Computed values

InRh$_{4}$NbMg$_{2}$ [P4/mmm, No. 123], neutral In$_{\mathrm{Nb}}$ defect, 32 atoms/cell; SOGGA; mean density of states in a window of roughly ±0.4 eV centred on E$_{F}$: 0.276 states/eV per atom
PtPS [P2$_{1}$3, No. 198], Br$_{\mathrm{S}}$ defect, 1 of 16 replaced; DFT (r2SCAN); cell length a: 5.865 Å; mean nearest-neighbor distance d$_{NN}$ of the dopant site: 2.318 Å; ΔV/V (per-atom volumes): 1.201 %
PdV$_{4}$Ta [Cmmm, No. 65]; DFT (LDA); mean density of states in a window of roughly ±0.4 eV centred on E$_{F}$: 1.019 states/eV per atom
MgRh3In2 [P-3m1], (10-10) surface, 3.9 Å film; hybrid DFT (HSE06); work function Φ: 4.41 eV
Sr4RhPt [C2/c]; WC (remark: doubtful: it includes the strain energy of another functional's geometry); ΔH$_{f}$: -0.48 eV/atom
ordered Ba$_{0.5}$Ca$_{0.5}$Te$_{2}$ [P4/nbm, No. 125]; DFT (r2SCAN); ΔH$_{f}$: -1.32 eV/atom
Hf2ZrPt2Se10 [Cm]; rev-vdW-DF2; volume: 24.0 Å³ per atom
K2MgZrSeS3 [Pm]; hybrid DFT (HSE06); calculated E$_{gap}$: 1.83 eV
Ti6ZnTe2 [P-62m], (10-10) surface, 6.1 Å film; DFT-PBEsol; mean density of states in a window of roughly ±0.2 eV centred on E$_{F}$: 1.768 states/eV per atom
ordered CsMg$_{0.5}$Zn$_{0.5}$AgS$_{2}$ [C222, No. 21]; DFT (r2SCAN); 50th-percentile optical transition energy: 6.387 eV; ΔE$_{mix}$ vs. Cmme CsMgAgS$_{2}$ and Cmme CsZnAgS$_{2}$: -2.380 meV atom⁻¹
SnRuSe, slab cut parallel to the (010) plane, ≈9-Å-thick layer with the outermost Se substituted by S, indices in the ordered crystal's lattice basis; hybrid DFT (HSE06); mean density of states in a window of roughly ±0.2 eV centred on E$_{F}$: 0.401 states/eV per atom
Ir$_{5}$Mn, slab cut parallel to the (010) plane, approx. thickness 11 Å, Rh instead of the outermost Ir; DFT (r2SCAN); magnetization M: 0.49 μB/atom
WSi$_{2}$C$_{3}$(010) surface [Imm2, No. 44], 14.3 Å slab; DFT-PBEsol; work function Φ: 5.28 eV
AgYSSe(001) surface [P2$_{1}$, No. 4], 13.0 Å slab; optPBE-vdW; CBM depth below vacuum: 4.62 eV
ordered Ta$_{0.5}$Nb$_{0.5}$As [Imm2, No. 44], neutral Ta$_{\mathrm{Nb}}$ defect, biaxial ε$_{∥}$ = -2.4% on (001) ≡ {001}_tet, 36 atoms/cell; HSEsol; calculated gap between the highest occupied and lowest unoccupied levels: 0.000 eV
Al$_{3}$Co$_{2}$Si [Fd-3m, No. 227]; HISS; Poisson's ratio (Voigt–Reuss–Hill average): 0.232
FePt5Zn4 [P4/mmm], (110) surface, 7.9 Å film; HISS; mean density of states in a window of roughly ±0.2 eV centred on E$_{F}$: 0.216 states/eV per atom; degree of spin polarisation around E$_{F}$: -6.96 %; highest spin magnetic moment among all atomic sites: 3.582 Bohr magnetons
LiNaTe(010) surface [Pnma, No. 62], 9.1 Å slab; DFT-PBEsol; surface energy γ: 0.43 J/m^2
NiIrGe$_{2}$ [Pmc2$_{1}$, No. 26], neutral V$_{\mathrm{Ge}}$ defect (next to 2 Ge, 2 Ir and 4 Ni), 32 atoms/cell; r2SCAN+SOC; mean density of states in a window of roughly ±0.4 eV centred on E$_{F}$: 0.413 states/eV per atom
B$_{2}$PSb(11-20) surface [R3m, No. 160], 6.9 Å slab; rSCAN; calculated direct gap E$_{g}$,dir: 0.824 eV
V$_{5}$Ti [P2/m, No. 10]; DFT-PBEsol; Θ$_{D}$ (elastic): 323.1 K
HfLa$_{2}$CaO$_{6}$(010) surface [P2$_{1}$/c, No. 14], 9.0 Å slab; HISS+SOC; calculated direct gap E$_{g}$,dir: 5.162 eV
SrMg6Sn2 [P4/mmm], Bi substituting for Sn, 1 in 8; r2SCAN+SOC (remark: doubtful); mean density of states in a window of roughly ±0.4 eV centred on E$_{F}$: 0.337 states/eV per atom
AlNiRuNb [F-43m, No. 216]; DFT-PBEsol; ΔH$_{f}$: -0.43 eV/atom
NiWO4 [P21/c], (001) surface, 10.0 Å film; DFT (r2SCAN); highest spin magnetic moment among all atomic sites: 1.662 Bohr magnetons
Cs$_{5}$HF$_{4}$ [I4/m, No. 87]; PET-MAD-S 1.6 (machine-learned potential); lowest ω$_{opt}$(Γ) (< 0 if imaginary): 52.55 1/cm
GaPtSi [P4/nmm, No. 129], neutral Si$_{\mathrm{Ga}}$ defect, 24 atoms/cell; DFT-PBEsol; mean density of states in a window of roughly ±0.4 eV centred on E$_{F}$: 0.283 states/eV per atom
ZnPd$_{8}$Mg$_{2}$ [P4/mmm, No. 123]; optPBE-vdW; elastic stiffness coefficient c$_{33}$: 132.5 GPa; elastic stiffness coefficient c$_{44}$: 55.28 GPa; Poisson's ratio (Voigt–Reuss–Hill average): 0.381
B-Gd$_{2}$O$_{3}$; hybrid DFT (HSE06); calculated largest energy gap near the Fermi level: 5.099 eV; calculated gap between the highest occupied and lowest unoccupied levels: 5.099 eV; highest spin magnetic moment among all atomic sites: 6.857 Bohr magnetons; vs experiment: optical gap = 5.1 eV (roughly, at an unstated temperature, by electron energy-loss spectroscopy, on a thinned polycrystal)
CrCoAs$_{2}$ [Pmn2$_{1}$, No. 31]; DFT (r2SCAN); magnetization M: 0.77 μB/atom
CaYO2Cl [C2/m], (010) surface, 7.9 Å film; DFT-PBEsol; surface energy γ: 0.79 J/m^2
Co$_{3}$WTi$_{2}$Ge$_{3}$ [Amm2, No. 38]; MACE-MPA-0 (machine-learned potential) (remark: without LO-TO splitting); maximum zone-center phonon frequency (no LO-TO splitting): 301 1/cm